DFT results

rhombohedral RhKSe2 in No. 160, +3% equibiaxial strain in (0001) | HSE06 hybrid DFT | volume 24 Å3/atom
orthorhombic MgK2H3F in No. 71, -1% equibiaxial strain in (001) | r2SCAN meta-GGA | volume 15 Å3/atom
tetragonal ordered Al0.5Ga0.5P in No. 115, superlattice with a 4 + 4 repeat | r2SCAN meta-GGA | volume 20 Å3/atom
tetragonal OsNaCsO4 in No. 82, -1% equibiaxial strain in (100) | GGA-PBEsol | volume 23 Å3/atom
monoclinic Al3MoTi2 in No. 10 | PET-OMAD-S (machine-learned potential) | volume 15 Å3/atom
tetragonal CuSrSi3 in No. 107 | rSCAN | volume 18 Å3/atom
monoclinic Zn3Si2GeP6 in No. 5 | PET-MAD-S 1.6+D3(BJ) (machine-learned potential) | volume 19 Å3/atom
2-manganese tetraphosphide | r2SCAN meta-GGA | volume 15 Å3/atom [expt.: volume 14.61 Å³/atom (diffraction)]
hexagonal Rh3Sc in No. 194 | DFT-LDA | volume 14 Å3/atom [expt.: Rh3Sc (Pm-3m): volume 14.81 Å³/atom (diffraction)]
Cs3Au2I in P4/mmm | GGA-PBEsol | volume 40 Å3/atom
hexagonal AlSr in No. 194 | HSE06 hybrid DFT | volume 37 Å3/atom
TiMo3C2P2 in P3m1 | HSE06 hybrid DFT | volume 12 Å3/atom
monoclinic Ta2O3 in No. 15 | SCAN+rVV10 | volume 11 Å3/atom
La4SnPb3O4 in I4mm | GAM | volume 26 Å3/atom
cubic Ni2Ti in No. 227, +1.6% axial strain in the [001] direction | SCAN+rVV10 | volume 12 Å3/atom
rhombohedral AlInS3 in No. 161, -1.5% axial strain in the [0001] direction | GGA-PBEsol | volume 19 Å3/atom
rhombohedral sodium zirconium chloride in No. 148 | rVV10 | volume 26 Å3/atom
orthorhombic tantalum(V) oxide in No. 65 | r2SCAN meta-GGA | volume 14 Å3/atom [expt.: Ta2O5 (Pmmm): volume 12.73 Å³/atom (diffraction)]
triclinic SnAg2BeTe3Se in No. 1 | GGA-PBEsol | volume 28 Å3/atom
orthorhombic zinc metagermanate in No. 38, +3% axial strain in the [010] direction | GGA-PBEsol | volume 14 Å3/atom
Rh2PdZn3 in P4/mmm, at 4 GPa | BEEF-vdW | volume 14 Å3/atom
tetragonal CuPtW in No. 129, +2% equibiaxial strain in (110) | r2SCAN-L | volume 15 Å3/atom
rhombohedral LN in No. 161 | PET-OMAD-S (machine-learned potential) | volume 11 Å3/atom [expt.: volume 10.62 Å³/atom (293 K, diffraction)]
ZrAgZn in P-6m2 | HISS | volume 18 Å3/atom